Sc₆ZrN₇ (R-3m) by r2SCAN -> ρph(300 K) along the best-conducting direction (r2SCAN) 23.07 micro-ohm cm, ratio of the largest to the smallest principal resistivity calculated with r2SCAN 1.50, ρph(77 K) from Ziman's formula with r2SCAN 1.18 micro-ohm cm, phonon-limited TCR at room temperature 0.494 % per K, electron transport lifetime τtr at room temperature (Drude model, r2SCAN) 17.3 fs, ħω_p (r²SCAN) 3.30 eV
Ta₉As (Cmcm) by r²SCAN+rVV10 -> width of the photon-energy interval showing hyperbolic behaviour 0.00 eV, C* 4, L* value 77, a* (+ red, − green) 1, b* 4, minimum principal-axis plasma energy ħω_p,min 2.83 eV
Ca₃Y₂Te₃Se₂ (R3m) by r2SCAN -> magnetic moment 0.0 μB per atom
γ-Ca₂SiO₄ (Pnma) by r2SCAN -> bulk modulus B 99 GPa [measured: Ca2SiO4 (P21/c): bulk modulus = 103 GPa (powder)]